At the HSEsol level, NiWSe4 in P2/c shows a V/N of 18.2 Å³ per atom.
At the SevenNet-l3i5 (machine-learned potential) level, trigonal AlBPSb in P3m1 (+2% biaxial strain in the (0001) plane) shows a V/N of 20.2 Å³ per atom.
According to mBEEF, tetragonal K2PCl5 in I4mm has a V/N of 28.8 Å³ per atom.
In the lab, unstrained AuCaSb (P63/mmc) shows a volume of 23.85 Å³/atom (diffraction). According to r²SCAN, hexagonal AuCaSb in P63mc (-2.4% uniaxial strain along [1-100]) has a V/N of 25.0 Å³ per atom.
According to r²SCAN, GaMn2C MAX phase in P63/mmc has a V/N of 11.3 Å³ per atom.
At the PBEsol level, tetragonal HfPb2O4 in P42/mbc shows a V/N of 17.8 Å³ per atom.
According to PBEsol, tetragonal GaZn2Ag4Mg in P4/mmm has a V/N of 15.9 Å³ per atom.
When Rh3W (P63/mmc) is measured, the volume is 14.00 Å³/atom (diffraction). At the PBEsol level, cubic Rh3W in Pm-3m shows a V/N of 13.9 Å³ per atom.